{"compound": "YSeH", "space_group": "No. 187", "system": "+0.5% biaxial strain parallel to (0001)", "method": "DFT (LDA)", "hole effective mass (harmonic mean over directions) [m0]": 0.194}
{"compound": "zinc monoselenide", "system": "uniaxial strain ε = +2.4% along [110]", "method": "GLLB-SC", "hole effective mass (harmonic mean over directions) [m0]": 0.274, "measured": "unstrained ZnSe (F-43m): hole mass 0.6 m_e (density-of-states)"}
{"compound": "ScHf2TaO8", "space_group": "I-4", "method": "hybrid DFT (HSE06)", "calculated band-gap energy [eV]": 5.3}
{"compound": "LaNi2Sn2", "space_group": "I4/mmm", "method": "DFT (LDA)", "density of states within about 0.2 eV of the Fermi energy [states/eV per atom]": 0.781}
{"compound": "BiCrO3", "space_group": "P4mm", "system": "at 6 GPa", "method": "DFT (r2SCAN)", "highest spin moment of any atom [μ_B]": 2.734, "measured": "BiCrO3 (monoclinic distorted perovskite, C2/c) at ambient pressure: ordered moment 2.55 μB (powder, for Cr, neutron diffraction)"}
{"compound": "silicon(IV) oxide", "space_group": "No. 5", "method": "DFT (r2SCAN)", "remark": "doubtful: it includes the strain energy of another functional's geometry", "formation energy from the elements [eV atom⁻¹]": -3.0, "measured": "SiO2 (alpha quartz, P3121): formation enthalpy -910.94 kJ/mol, or -3.1471 eV/atom"}
{"compound": "YAlB2N4", "space_group": "No. 156", "method": "PBE+D3(BJ)", "crystallographic density Dx [g/cm³]": 3.965, "⟨dNN⟩ [Å]": 1.766, "length of lattice vector a [Å]": 2.849, "lattice parameter c [Å]": 23.06, "avg. 1NN shell distance (Y site) [Å]": 2.145}
{"compound": "ordered W0.5Mo0.5", "space_group": "No. 65", "method": "DFT-PBE", "formation energy from the elements [eV atom⁻¹]": 0.0}